When AsNS2F6 (space group C2/m) (at 1.5 GPa) is calculated with TASK, the computed smallest direct gap is 2.914 eV.
When Mg₂GeZnO₄ (space group Pmm2, orthorhombic) is calculated with QSGW, the computed smallest direct gap is 4.443 eV.
We ran HSE06+D3(BJ) on AuAlS2 (space group Pccm) and found that its computed smallest direct gap is 2.580 eV and its hole mass (harmonic mean over directions) is 0.305 m_e.
We ran LDA on BiO₂ (space group C2/c, monoclinic) (-2.4% [100] uniaxial strain) and found that its computed smallest direct gap is 1.443 eV. As measured, unstrained BiO2 (C2/c) has an optical gap of 2.0 eV (at an unstated temperature).
When CdB₂GeO₆ (space group R3̄, rhombohedral) (fixed MgB₂GeO₆ cell) is calculated with HISS, the computed smallest direct gap is 7.927 eV.
We ran r2SCAN+rVV10 on ZnAs₂ (space group Pna2₁, orthorhombic) (fixed ZnP₂ cell) and found that its computed smallest direct gap is 1.790 eV. When unstrained ZnAs2 (P21/c) is measured, the band gap is 0.92 eV.
When LiO2Cl (space group Cmcm) (at 3 GPa) is calculated with LDA, the computed smallest direct gap is 2.878 eV.
When BaSeI (space group Immm, orthorhombic) is calculated with evGW0@PBEsol, the computed smallest direct gap is 3.939 eV.